formula, symmetry, case, functional, remark, highest optical phonon frequency at Γ [cm⁻¹], expt.
TaZrTi2N4, Pmm2, -, SevenNet-l3i5 (machine-learned potential), without LO-TO splitting, 710, -
AgCuSn2, P4/mmm, -, HSEsol, without LO-TO splitting, 121, -
alpha-VIr, Cmmm, "+2.4% uniaxial strain along [010], other dimensions held", PBEsol, without LO-TO splitting, 322, -
NaPSSe2, Immm, -, PET-OMAD-S (machine-learned potential), without LO-TO splitting, 511, -
Ti2MoC2Si, P6_3mc, -, PBEsol, without LO-TO splitting, 684, -
lead telluride, P4_2/mnm, fixed HgTe cell, LDA+U+SOC, without LO-TO splitting, 192, "unstrained PbTe (rocksalt, Fm-3m): highest zone-centre phonon 31.46 cm⁻¹ (296 K, inelastic neutron scattering)"
Rh2CoAl4, R-3m, -, r²SCAN, without LO-TO splitting, 355, -
Si5C3, R3m, "ε_[0001] = +2%, uniaxial", non-SCC DFTB (tight binding), doubtful: it relaxed to a cell whose proportions differ from the given one's by over 8%; without LO-TO splitting, 993, -
SrCaAg2, P4/mmm, -, PBEsol, without LO-TO splitting, 175, -
Bi2OS2, P4/nmm, -, rVV10, without LO-TO splitting, 446, -
Cr7Ge, Pm-3, "ε_biax = +1% in the (001) plane, all other strains zero", PBEsol, without LO-TO splitting, 318, -
W5Ru3, Cmmm, -, PBEsol, without LO-TO splitting, 234, -
hcp iron, P6_3/mmc, -, vdW-DF2, without LO-TO splitting, 298, -
AgInTe2, I-42d, -0.8% biaxial strain in the (100) plane, r²SCAN, without LO-TO splitting, 165, unstrained AgInTe2 (I-42d): highest zone-centre phonon 168 cm⁻¹ (far-infrared reflectivity)
ZrSi2C3, Imm2, -, HSE06, without LO-TO splitting, 812, -
Mg6TiO8, Fm-3m, "ε_[001] = -0.75%, uniaxial", SevenNet-0 (machine-learned potential), without LO-TO splitting, 613, -
Al4NAsSb2, R3m, -, PBEsol, without LO-TO splitting, 683, -
SrCaFe4Ge4, Cmmm, -, PET-OMat-S (machine-learned potential), without LO-TO splitting, 290, -
bismuth selenochloride, P2_1/m, -, HSE06+D3(BJ), without LO-TO splitting, 195, -
Cd3ZnS2Te2, P3m1, at 6 GPa, PET-MAD-S 1.6 (machine-learned potential), without LO-TO splitting, 339, -
Y3AlAs4, R3m, -, SevenNet-0 (machine-learned potential), without LO-TO splitting, 272, -
CaCu2Si2N, I4/mmm, -, MACE-MPA-0 (machine-learned potential), without LO-TO splitting, 839, -
zinc aluminate spinel, Fd-3m, "-2.25% [110] uniaxial strain, lateral dimensions fixed", HSE06, without LO-TO splitting, 806, "unstrained ZnAl2O4 (Fd-3m): highest zone-centre phonon 758 cm⁻¹ (single crystal, Raman)"
MgCd2Se3, Cmc2_1, -2% isotropic strain within the (001) plane, PBEsol, without LO-TO splitting, 288, -